DFT results

## Al1 Cu2 O2 Sc1 Te2 (P4mm, tetragonal)
TASK results
calculated bandgap energy: 0.00 eV

## Hf1 La1 Nb1 O6 (P-31c, trigonal), +0.5% isotropic strain within the (0001) plane
HSE12+SOC results
calculated bandgap energy: 5.85 eV

## Cu3Au-type Ni3Sn, +3% isotropic strain within the (001) plane
HSE12 results
calculated bandgap energy: 0.00 eV
measured: unstrained Ni3Sn (P63/mmc): band gap 0 eV (metallic, no gap)

## Ag1 Au1 Cu2 (P2/m, monoclinic), at the lattice parameters of Pd2AgAu
DFT-r2SCAN results
calculated bandgap energy: 0.00 eV

## Ca4 O8 Si1 Ti1 (Cmmm, orthorhombic)
DFT-HSE06 results
calculated bandgap energy: 4.46 eV

## Ir2PdSi2 (P4/mbm)
DFT-PBEsol results
calculated bandgap energy: 0.00 eV

## Ba3P2O2Se6 (P-3m1), +1.5% biaxial strain in the (0001) plane
DD-RSH-CAM+SOC results
calculated bandgap energy: 2.66 eV

## Hf1 S3 (P21/m, monoclinic)
LDA+U results
calculated bandgap energy: 0.84 eV
measured: band gap 2.45 eV (monoclinic P2_1/m, single crystal, UV-VIS absorption)

## Al2 B2 Ba1 O7 (R32, rhombohedral), at the lattice parameters of BaSb2B2O7
DFT-HSE06 results
calculated bandgap energy: 4.16 eV
measured: unstrained Al2 B2 Ba1 O7 (R32): optical gap 6.19 eV

## ScIn2N3 (P3m1), +1% biaxial strain in the (0001) plane
DFT-HSE06 results
calculated bandgap energy: 1.58 eV

## Ge1 Mg6 O8 (Fm-3m, cubic), P = 12 GPa
DFT-r2SCAN results
calculated bandgap energy: 5.58 eV

## I1 Li2 O6 Y1 (R-3, rhombohedral), P = 8 GPa
HSE12+SOC results
calculated bandgap energy: 5.82 eV

## Ge1 Ru2 Zr1 (Fm-3m, cubic)
DFT-HSE06 results
calculated bandgap energy: 0.65 eV

## ordered Sr2SeBr0.5Cl1.5 (Cm, monoclinic)
DFT-HSE06 results
calculated bandgap energy: 4.48 eV

## I1 O2 Pb1 Sb1 (Cmcm, orthorhombic)
vdW-DF3-opt1 results
calculated bandgap energy: 1.71 eV
measured: I1 O2 Pb1 Sb1 (alloy, I4/mmm): band gap 2.48 eV (UV/Vis diffuse reflectance)

## Ga1 In1 N6 Sc4 (Cm, monoclinic)
HSEsol+SOC results
calculated bandgap energy: 2.57 eV

## Ge1 O5 Sb2 (Cmc21, orthorhombic)
DFT-HSE06 results
calculated bandgap energy: 3.61 eV

## Rb2KTcO4 (I-4), at 10 GPa
r²SCAN0 results
calculated bandgap energy: 3.42 eV

## Sn3TeSe8 (R-3m), +2.25% shear strain between [11-20] and [0001]
HISS results
remark: doubtful
calculated bandgap energy: 0.39 eV

## In2 N1 P1 (P3m1, trigonal)
DFT-PBEsol results
calculated bandgap energy: 0.00 eV

## Pb4Sn2S2TeSe3 (C2)
DFT-HSE06 results
calculated bandgap energy: 0.51 eV

## Mg1 Se2 Sn1 (R-3m, rhombohedral)
r²SCAN0 results
calculated bandgap energy: 1.44 eV

## Al2 H2 Sr1 (P-3m1, trigonal)
revTPSS results
calculated bandgap energy: 0.00 eV

## B2 O4 Zn1 (Cccm, orthorhombic)
DFT-HSE06 results
calculated bandgap energy: 5.47 eV

## wolframite-type ScTaO4, +2% strain along [100], no Poisson relaxation
revPBE0+SOC results
calculated bandgap energy: 6.52 eV

## Li2AlRhO4 (P2/m)
DD-r²SCANH results
calculated bandgap energy: 4.49 eV

## Zn2SiO4 (I-42d)
MS-B86bl results
calculated bandgap energy: 3.12 eV
measured: Zn2SiO4 (willemite, R-3): band gap 5.4 eV

## ordered Zr0.5Ti0.5Te2 (P2/m, monoclinic), shear strain of +1.8% between the [010] and [100] directions
HSE06+D3(BJ) results
calculated bandgap energy: 0.00 eV

## Au2 Ba1 (P6/mmm, hexagonal)
DFT-r2SCAN results
calculated bandgap energy: 0.00 eV

## Ga5 N2 P1 Sb2 (R3m, rhombohedral)
DFT-HSE06 results
calculated bandgap energy: 0.00 eV

## w-BN (P63mc, hexagonal)
PBEsol+D3(BJ) results
calculated bandgap energy: 4.97 eV
measured: BN (hexagonal, P63/mmc): band gap 6.4 eV (approximate)

## Br3 Cl1 Cs1 Cu2 Tl1 (P1, triclinic)
DFT-HSE06 results
remark: doubtful: it relaxed to a cell whose proportions differ from the given one's by over 8%
calculated bandgap energy: 4.08 eV